monoclinic BrI4In4 (space group C2/m) by r2SCAN+rVV10 -> principal EFG component V_zz at the Br site -5.76 ×10²¹ V/m², (V_xx − V_yy)/V_zz at the Br site 0.48, size of the Br NMR quadrupolar coupling C_Q 43.0 MHz, max. NQR freq. (Br) 22.3 MHz
orthorhombic B15Na (space group I212121) by r²SCAN -> electron effective mass along [100] 0.29 mₑ, electron m* (∥ c) 1.3 mₑ, b-axis electron effective mass 1.7 mₑ
La2SbO2 (space group I4/mmm) by r²SCAN -> imaginary part of the interband dielectric function at 0.5 eV 0.13, imaginary part of the interband dielectric function at 0.75 eV 0.04, imaginary part of the interband dielectric function at 1 eV 0.04, imaginary part of the interband dielectric function at 1.25 eV 0.16, imaginary part of the interband dielectric function at 1.5 eV 0.15, imaginary part of the interband dielectric function at 2 eV 0.07
orthorhombic B4Mn3MoW2 (space group Amm2) by r²SCAN -> mean atoms-in-molecules (AIM) charge on W 0.77 e, mean atoms-in-molecules (AIM) charge on Mo 0.74 e, mean atoms-in-molecules (AIM) charge on Mn 0.50 e, mean atoms-in-molecules (AIM) charge on B -0.95 e
tetragonal Al2Ni4ScTa (space group P4/mmm) by r²SCAN (remark: metallic, and in good metals electrons carry most of the heat) -> bulk/shear modulus ratio 2.55, longitudinal sound velocity v_L 5.64 km s⁻¹, speed of sound (transverse waves) 2.86 km s⁻¹, Debye-averaged speed of sound 3.21 km s⁻¹, Debye characteristic temperature 402 K, minimal lattice thermal conductivity (k_min) 1.1 W m⁻¹ K⁻¹
Cu3In3O8 (space group P21/c) by r²SCAN -> electron effective mass m* 5.30 mₑ
orthorhombic Ga2In (space group Cmmm) by r²SCAN -> E_f 0.12 eV/atom
monoclinic BaF7GaMn (space group C2/c) by HSE -> calculated lowest direct bandgap 5.31 eV
orthorhombic CaMn3O6 (space group Cmc21) by r2SCAN+U -> E_f -2.19 eV/atom
monoclinic Cs2K2NaO6Re (space group C2/m) by r²SCAN -> energy separation between the two highest valence bands 0.00 eV
tetragonal BIrRh2Sc (space group P4/mmm) by r²SCAN -> calculated E_g (with SOC) 0.00 eV
monoclinic ClDyO4W (space group C2/m) by r²SCAN -> bulk/shear modulus ratio 4.02, longitudinal sound velocity v_L 4.18 km s⁻¹, speed of sound (transverse waves) 1.81 km s⁻¹, Debye-averaged speed of sound 2.04 km s⁻¹, Debye characteristic temperature 235 K, minimal lattice thermal conductivity (k_min) 0.65 W m⁻¹ K⁻¹
Ca4Ni2RhC5 (space group C2/m) by r²SCAN -> imaginary part of the interband dielectric function at 0.5 eV 4.8, imaginary part of the interband dielectric function at 0.75 eV 10, imaginary part of the interband dielectric function at 1 eV 7.4, imaginary part of the interband dielectric function at 1.25 eV 10, imaginary part of the interband dielectric function at 1.5 eV 9.5, imaginary part of the interband dielectric function at 2 eV 12
rhombohedral C3Hf4N (space group R-3m) by r²SCAN -> bare conduction-electron plasma energy E_p 4.70 eV, minimum Drude plasma frequency over polarization directions 3.56 eV, lowest plasmon frequency 22.00 eV, interband threshold energy E_ib 0.34 eV, absorptance averaged over the solar spectrum in the opaque limit 55 %, T_vis of a 10 nm film 48 %
tetragonal AgGe2LaMn (space group I-4m2) by r²SCAN -> imaginary part of the interband dielectric function at 0.5 eV 12, imaginary part of the interband dielectric function at 0.75 eV 30, imaginary part of the interband dielectric function at 1 eV 32, imaginary part of the interband dielectric function at 1.25 eV 20, imaginary part of the interband dielectric function at 1.5 eV 17, imaginary part of the interband dielectric function at 2 eV 17
orthorhombic CsO5OsSr2 (space group Immm) by r²SCAN -> Os-site μ_spin magnitude (incl. SOC) 1.20 Bohr magnetons
Ta2PdSe4S2 (space group C2/m) by r2SCAN+rVV10 (remark: metallic, and in good metals electrons carry most of the heat) -> bulk/shear modulus ratio 1.84, longitudinal sound velocity v_L 3.13 km s⁻¹, speed of sound (transverse waves) 1.76 km s⁻¹, Debye-averaged speed of sound 1.95 km s⁻¹, Debye characteristic temperature 209 K, minimal lattice thermal conductivity (k_min) 0.48 W m⁻¹ K⁻¹
Cs3NdAs2O6 (space group P-3m1) by r²SCAN -> m_h* (ab plane) 1.2 mₑ, hole effective mass along c 2.5 mₑ
monoclinic F2O3SeTi (space group P21/c) by r2SCAN with spin–orbit coupling -> SOC-corrected r2SCAN band gap 3.36 eV
trigonal HSi (space group P-3m1) by r2SCAN+rVV10 -> electron effective mass in the ab plane 0.22 mₑ, electron m* (∥ c) 1.9 mₑ
monoclinic Cu2Mn3O8 (space group C2) by r2SCAN+U -> volume per atom 10.1 Å³ per atom; vs lab value: Cu2Mn3O8 (C2/m): volume 10.04 Å³/atom (diffraction)
tetragonal Cu4IrZr5 (space group P4/mmm) by r²SCAN -> ⟨V_Bader⟩(Zr) 15.1 Å^3, ⟨V_Bader⟩(Ir) 23.7 Å^3, ⟨V_Bader⟩(Cu) 18.8 Å^3
monoclinic CaCuFeLaO6 (space group Pc) by r2SCAN+U -> volume per atom 11.2 Å³ per atom
orthorhombic Al2Ga2Hf3 (space group Immm) by r²SCAN -> number of 3p electrons per aluminum atom in filled states 2.2, centroid of the occupied Al 3p PDOS (E_F = 0) -3.36 eV